compound	symmetry	case	theory	remark	atomic volume [Å³/atom]	measured
Ga7AlTeSe7	P3m1, No. 156	-	rev-vdW-DF2	-	25.7	-
PtPdGeSi	Pm, No. 6	-	SevenNet-l3i5 (machine-learned potential)	-	16.1	-
Al3N2As	Cmc21, No. 36	-	TM	-	13.3	-
Sc4CoPt2Pd	R-3m, No. 166	-	r²SCAN	-	17.1	-
LiHg2InSe2S2	P-4, No. 81	under biaxial strain of -1% in the (001) plane	PBEsol	-	25.3	-
K2Mg2SbBi	P4mm, No. 99	-	HSE06	-	32.8	-
GaSnBi	I4mm, No. 107	under biaxial strain of +1% in the (100) plane	PBEsol	-	25.1	-
LuSeO3F	P-1, No. 2	-	SevenNet-l3i5+D3(BJ) (machine-learned potential)	doubtful	15.7	-
SrRu2GeAs	Cm	-	PBEsol	doubtful: it relaxed to a cell whose proportions differ from the given one's by over 8%	18.7	-
Sn3Si3N8	Pm	-	HSE06	-	13.2	-
FePtPdNi	P2/m, No. 10	-	PBEsol	-	13.1	-
ZrTi7Au2Ag2	I4mm	-	SevenNet-l3i5 (machine-learned potential)	-	17.8	-
AgCu2GaTe4	I-42m, No. 121	-	r²SCAN	-	27.5	-
Mn2InAl	P4/mmm, No. 123	-	optB86b-vdW	-	14.7	-
NiCu6	Fmmm, No. 69	-	PBEsol	-	11.2	-
Ba4Sb2S	I4/mmm, No. 139	-	HSE06	-	43.6	-
CaSe	Pm-3m	-	r²SCAN	-	24.1	-
Ag4CuCl5	R3m	+1.6% biaxial strain in the (0001) plane	PET-MAD-S 1.6 (machine-learned potential)	-	25.0	-
Ba2Lu2O5	Ima2, No. 46	under biaxial strain of +0.75% in the (100) plane	r²SCAN	-	18.0	-
Hg2Pb3SnS6	P3m1, No. 156	-	PET-MAD-S 1.6 (machine-learned potential)	-	24.4	-
Nb3W3Mo2	Cmm2, No. 35	under uniaxial strain of +1% in the [100] direction	SevenNet-l3i5 (machine-learned potential)	-	16.8	-
Li3AuCl4	R3m, No. 160	-	WC	-	21.3	-
SO2	Aea2, No. 41	-	PET-MAD-S 1.6+D3(BJ) (machine-learned potential)	-	17.6	volume = 18.45 Å³/atom (143 K, diffraction)
rokühnite (H4FeO2Cl2)	-	under uniaxial strain of +1.5% in the [001] direction	vdW-DF-cx	-	11.5	unstrained H4FeO2Cl2 (C2/m): volume = 12.57 Å³/atom (diffraction)